{"compound": "Y3Cu4Ge4", "space_group": "Immm", "method": "r2SCAN meta-GGA", "net magnetic moment μ [μB/atom]": 0.00}
{"compound": "Zr5NiSb3", "space_group": "#193", "method": "PBEsol+DMFT at 600 K with a fixed double counting, paramagnetic", "DMFT-calculated electronic gap of the paramagnet [eV]": 0.0, "mass renormalisation factor within DMFT": 1.04, "DMFT electronic specific heat coefficient per formula unit [mJ/(mol K²)]": 18.2, "largest instantaneous local magnetic moment along one axis from DMFT [μB]": 1.06, "maximum persistent local moment μ_loc (one Cartesian component, paramagnetic DMFT) [μB]": 0.07}
{"compound": "Mg4Pt2Ag", "space_group": "#139", "method": "r2SCAN meta-GGA", "atomic volume [A^3/atom]": 16.9}
{"compound": "LiCa6Ni2", "space_group": "Immm", "method": "PBEsol+DMFT at 600 K with a fixed double counting, paramagnetic", "DMFT-calculated electronic gap of the paramagnet [eV]": 0.0, "mass renormalisation factor within DMFT": 1.06, "DMFT electronic specific heat coefficient per formula unit [mJ/(mol K²)]": 15.9, "largest instantaneous local magnetic moment along one axis from DMFT [μB]": 0.86, "maximum persistent local moment μ_loc (one Cartesian component, paramagnetic DMFT) [μB]": 0.06}
{"compound": "MnSnF6", "space_group": "#148", "method": "r2SCAN+U", "incompressibility [GPa]": 16}
{"compound": "cryolite-type Na3CuF6", "method": "spin-polarised G0W0@HSE06", "separation between the conduction band edge and the lowest unoccupied d level in G₀W₀ starting from HSE06 [eV]": 0.00}
{"compound": "MgPd2Sn2", "space_group": "#164", "system": "compare: elements", "method": "RPBE", "RPBE band gap [eV]": 0.00}
{"compound": "CaMoO3", "space_group": "Pnma", "method": "r2SCAN meta-GGA", "formation enthalpy [eV atom⁻¹]": -2.61, "lab value": "formation enthalpy = -299.4 kcal/mol, or -2.597 eV/atom (298 K)"}
{"compound": "Mg2SnSiN4", "space_group": "#121", "method": "r2SCAN meta-GGA", "incompressibility [GPa]": 164}
{"compound": "Mn2Pd5Zn", "space_group": "#55", "system": "(0 4 1) face", "method": "r2SCAN meta-GGA", "specific surface energy [J m-2]": 1.55}
{"compound": "SrRuSi", "space_group": "#129", "method": "r2SCAN meta-GGA", "calculated band gap [eV]": 0.00}
{"compound": "AuInI4", "space_group": "#11", "method": "r2SCAN+rVV10", "mass of iodine liberated in step 1 relative to initial sample mass [%]": 15.5}
{"compound": "Ta3O8", "space_group": "#51", "system": "(2 0 1) face", "method": "r2SCAN meta-GGA", "specific surface energy [J m-2]": 0.65}
{"compound": "BeAlSiO4(OH)", "space_group": "#14", "method": "r2SCAN meta-GGA", "density [g/cm3]": 3.09, "formation energy with respect to competing phases [meV atom⁻¹]": -3, "cohesive energy [eV atom⁻¹]": 5.97, "lab value": "density = 3.1 g/cm³ (euclase, 298 K)"}
{"compound": "hexagonal perovskite Ba5Nb4O15", "method": "r2SCAN meta-GGA", "atomic volume [A^3/atom]": 14.4, "lab value": "volume = 14.28 Å³/atom (298 K, diffraction)"}
{"compound": "YMoO3", "space_group": "Pnma", "method": "HSE06 hybrid DFT", "calculated band gap [eV]": 2.67}